DFT results

With r²SCAN, we obtain for PtRh2Mn3 (space group P-3m1) a volume of 14 Å³ per atom. Calculations on Co6PdMn (space group P-6m2) with r²SCAN yield a volume of 12 Å³ per atom. Calculations on NbNO (space group C2/m) with GGA-PBEsol yield a volume of 13 Å³ per atom. In the lab, NbNO (P21/c) shows a volume of 10.65 Å³/atom (diffraction). With WC, we obtain for PbSnZn2Cu4S8 (space group Pm) a volume of 20 Å³ per atom. With GGA-PBEsol, we obtain for Cu4AuPd2 (space group Cmcm) (remark: doubtful: it relaxed to a cell whose proportions differ from the given one's by over 8%) a volume of 13 Å³ per atom. With r²SCAN, we obtain for In6Rh7PtSc2 (space group Pm) a volume of 17 Å³ per atom. Calculations on Ni7Fe5 (space group C2/m) with MACE-MPA-0 (machine-learned potential) yield a volume of 11 Å³ per atom. With GGA-PBEsol, we obtain for Sn2CdTe3 (space group Fmmm) a volume of 30 Å³ per atom.